First-principles data

Crystal  Symmetry  System  Method  Remark  Cell volume per atom [Å³/atom]  measured
In<sub>6</sub>P<sub>4</sub>SbAs  Cm  -  DFT-r2SCAN  -  28  -
Sc<sub>2</sub>SbTe  P4/mmm  -  PET-OMat-S (machine-learned potential)  -  26  -
Zn4O3S  I-42m  at 12 GPa  CHGNet 0.3.0 (machine-learned potential)  -  13  -
KHSe  R3m  -  MACE-MPA-0 (machine-learned potential)  -  26  -
SrCu<sub>2</sub>Ga  R-3m  -  SCAN  -  20  volume 20.96 Å³/atom (diffraction)
AcCuTeO<sub>6</sub>  P312  -  mBEEF  -  14  -
HfZrWC2  R3m  -  DFT-r2SCAN  -  14  -
KMg<sub>2</sub>GaO<sub>4</sub>  I-42m  -  optPBE-vdW  -  14  -
MgCd4S2Se3  Imm2  -  DFT-r2SCAN  -  27  -
ZrSnSSe<sub>3</sub>  P3m1  at 0.5 GPa  rVV10  -  26  -
K<sub>2</sub>Li<sub>2</sub>TiTe<sub>4</sub>  C222  -  SCAN+rVV10  -  32  -
LaCS  C2/m  -  DFT (LDA)  -  21  -
Zr<sub>2</sub>N<sub>2</sub>O  I4/mmm  -  DFT-r2SCAN  doubtful: two programs disagree under PBEsol  18  -
VCrIr<sub>3</sub>Ni<sub>3</sub>  P-6m2  -  DFT-PBEsol  -  12  -
Au<sub>2</sub>CaSnS<sub>3</sub>Te  Cm  -  PET-MAD-S 1.6 (machine-learned potential)  -  27  -
ordered AuTlI<sub>1.5</sub>Br<sub>2.5</sub>  P1  -  r²SCAN+rVV10  -  35  -